Computed values

## 9R-BaGeO3
TASK results
hole eff. mass (directional harmonic avg.): 1.970 mₑ

## Sc6Ru3Pd2 [Immm]
PBEsol results
density of states N(E) averaged over approximately E_F ± 0.4 eV: 0.510 states/eV per atom
arithmetic mean of the Voigt and Reuss shear moduli: 45.49 GPa
modulus of elasticity (Hill average): 121.7 GPa
VRH Poisson's ratio: 0.338
polycrystalline longitudinal sound velocity: 5.240 km s⁻¹
isotropic aggregate V_S: 2.595 km s⁻¹

## CuCrO4 [Cmcm], +0.8% uniaxial strain along [100]
PBEsol results
remark: doubtful: this method may have relaxed the cell to another structure than the given one
atomic volume: 12 Å^3/atom

## Zr2MoSi2 [P4/mbm], sheared by +5.4% between the [110] and [001] axes
TPSS results
density of states N(E) averaged over approximately E_F ± 0.2 eV: 0.367 states/eV per atom

## Ca2MgCo2 [Immm], fixed Ca2MgRh2 cell
PBEsol results
polycrystalline longitudinal sound velocity: 4.546 km s⁻¹
isotropic aggregate V_S: 2.667 km s⁻¹
θ_D^el: 320.1 K

## Pb5S2SeTe2 [I4mm], at p = 2 GPa
HSE06 results
cell parameter a: 4.358 Å
length of lattice vector c: 31.12 Å
ρ_calc: 8.059 g/cc
mean distance to the closest neighbouring atom: 2.930 Å
minimum first-shell coordination distance d_min of Pb: 2.795 Å
longest center-to-vertex distance in the Pb coordination polyhedron: 3.476 Å

## CoFe3Ni4 [P4/mmm]
r2SCAN results
net magnetic moment μ: 1.6 Bohr magnetons per atom

## PdAu2In6 [C2/c]
PBEsol results
atomic volume: 22 Å^3/atom

## Cd5MnPt6 [Immm]
PBEsol results
K_0: 172 GPa

## BeCdSi2As4 [I-4]
HSE12s results
calculated minimum direct energy gap: 1.836 eV
hole eff. mass (directional harmonic avg.): 0.234 mₑ

## KTaO3 [Pm-3m], initially P4mm
PBEsol results
arithmetic mean of the Voigt and Reuss shear moduli: 128.9 GPa
modulus of elasticity (Hill average): 319.5 GPa
elastic tensor component C11: 456.0 GPa
elastic tensor component C12: 78.13 GPa
elastic tensor component C44: 99.41 GPa
measured: shear modulus = 124 GPa, Young's modulus = 316 GPa, C11 = 434.4 GPa (cubic perovskite, single crystal, Brillouin scattering), C12 = 102.7 GPa (cubic perovskite, single crystal, Brillouin scattering), C44 = 99 GPa (cubic perovskite, single crystal, Brillouin scattering)

## ordered Al0.5Ga0.5N [R-3m]
PET-OMAD-S+D3(BJ) (machine-learned potential) results
atomic volume: 9 Å^3/atom

## InSbF6 [C2/m]
PET-MAD-S 1.6 (machine-learned potential) results
lowest optical phonon frequency at Γ (imaginary shown as negative): -40.77 1/cm

## Mg3TeSe2 [Immm]
GLLB-SC results
remark: doubtful
CBM effective mass: 0.31 mₑ

## ordered IrGa0.2Al0.8 [P4/mmm]
PET-OMat-S (machine-learned potential) results
elastic tensor component C44: 112.6 GPa
VRH Poisson's ratio: 0.326
polycrystalline longitudinal sound velocity: 4.992 km s⁻¹
isotropic aggregate V_S: 2.536 km s⁻¹
θ_D^el: 352.6 K

## Pd2Pt6In [Imm2], (100) in-plane biaxial strain of +2.25%
r2SCAN results
calculated bandgap energy: 0.0 eV

## Cu2CdSnTe4 [Aem2]
PBEsol results
remark: doubtful: it relaxed to a cell whose proportions differ from the given one's by over 8%
density of states N(E) averaged over approximately E_F ± 0.4 eV: 0.334 states/eV per atom
arithmetic mean of the Voigt and Reuss shear moduli: 14.90 GPa
modulus of elasticity (Hill average): 40.57 GPa
highest Γ-point phonon frequency of the simulation cell: 190.6 1/cm
energy relative to the ordered I-42m structure: 46.23 meV per atom
VRH Poisson's ratio: 0.361

## ScTiPbN [P-3m1], P-3m1 ordering, 17% unlike pairs
r2SCAN+SOC results
E_f: -1.2 eV per atom

## C6H10Cl4N4Ni [P-1]
rVV10 results
remark: without LO-TO splitting
highest-frequency Γ mode without LO–TO splitting: 3215 1/cm

## B2Sb3N4P [I-4m2]
LDA results
E_f: 0.2 eV per atom

## Al6BP7 [R3m]
r2SCAN results
CBM effective mass: 0.21 mₑ

## La2Pd2Tl [P4/mbm]
HSE06 results
remark: doubtful
density of states N(E) averaged over approximately E_F ± 0.2 eV: 0.344 states/eV per atom

## MgZn5O6 [C222], (010) in-plane biaxial strain of +0.8%
vdW-DF-cx results
calculated minimum direct energy gap: 1.185 eV

## CaCu4In [F-43m], at 2 GPa
r2SCAN results
density of states N(E) averaged over approximately E_F ± 0.2 eV: 0.428 states/eV per atom